[B3LYP] tetragonal ordered Mg0.5Zn0.5O [P-4m2, No. 115], -1% uniaxial strain parallel to [001]: theoretical bandgap energy = 4.11 eV [experiment: Mg0.5Zn0.5O (alloy): band gap = 4.5 eV (film, metastable solid solution)]
[HSEsol] CuPtAl2 [Cmmm], on the lattice of IrPtAl2: theoretical bandgap energy = 0.00 eV
[HSE03] monoclinic Mg3PBr3 [Pm, No. 6]: theoretical bandgap energy = 2.65 eV
[HISS+SOC] tetragonal TiNiSb [P4/nmm, No. 129]: theoretical bandgap energy = 0.00 eV
[PBEsol+U] SrCoO6Br [P312]: theoretical bandgap energy = 0.75 eV
[HSE06] tetragonal Co4Al3Sn [P4/mmm, No. 123]: theoretical bandgap energy = 0.00 eV
[r2SCAN+D4] 15R-ZnS (remark: doubtful: a label or description may not fit the structure that was computed): theoretical bandgap energy = 2.81 eV [experiment: ZnS (phase not stated): band gap = 3.66 eV (300 K)]
[HSE06] trigonal ordered BeZnS1.75Se0.25 [P3m1, No. 156]: theoretical bandgap energy = 3.83 eV
[HISS] monoclinic V3Zn6Al2Ga [C2/m, No. 12], P = 2 GPa: theoretical bandgap energy = 0.00 eV
[r2SCANh] Ga5P4Sb [Imm2], on the lattice of In5P4Sb: theoretical bandgap energy = 0.00 eV
[HSE06] rhombohedral ordered Bi2Se0.5Te2.5 [R-3m, No. 166], uniaxially strained by +1.6% along [1-100], zero transverse strain: theoretical bandgap energy = 0.67 eV
[HSE06] monoclinic CaSe2 [C2/c, No. 15]: theoretical bandgap energy = 1.33 eV
[AM05] monoclinic TiRu2CN2 [Cm, No. 8], using the TiMo2CN2 cell parameters: theoretical bandgap energy = 0.00 eV
[WC] tetragonal WP [I4_1md, No. 109]: theoretical bandgap energy = 0.00 eV [experiment: WP (Pnma): band gap = 0 eV (a metal, no gap)]
[HSE06] tetragonal K2HgSiSe4 [I-42m, No. 121]: theoretical bandgap energy = 2.75 eV
[HISS+SOC] AgAl7 [C2/m], on the lattice of CuAl7: theoretical bandgap energy = 0.00 eV
[HSE06] zinc-blende BeO: theoretical bandgap energy = 8.67 eV [experiment: BeO (P63mc): band gap = 10.59 eV (ground-state structure, not zinc-blende; at Γ)]
[optB88-vdW] orthorhombic CTe2 [Ibam, No. 72]: theoretical bandgap energy = 0.22 eV
[WC] tetragonal Co4Rh [I4/m, No. 87], +2% (001) biaxial strain: theoretical bandgap energy = 0.00 eV
[PBEsol] NbPt2Al3 [P4/mmm]: theoretical bandgap energy = 0.00 eV
[HSE06] trigonal ScGa3Al2 [P-3m1, No. 164], using the YGa3Al2 cell parameters: theoretical bandgap energy = 0.00 eV
[HISS] Ba2SrLa3Ca6 [I4mm], +1.5% biaxial strain in the (110) plane: theoretical bandgap energy = 0.00 eV
[LC-ωPBE] trigonal BeCd5Se2Te4 [P3m1, No. 156]: theoretical bandgap energy = 5.50 eV
[HSE03] 4H-SiC, -1% (10-10) biaxial strain: theoretical bandgap energy = 2.90 eV [experiment: unstrained SiC (4H, P63mc): band gap = 3.27 eV (298 K)]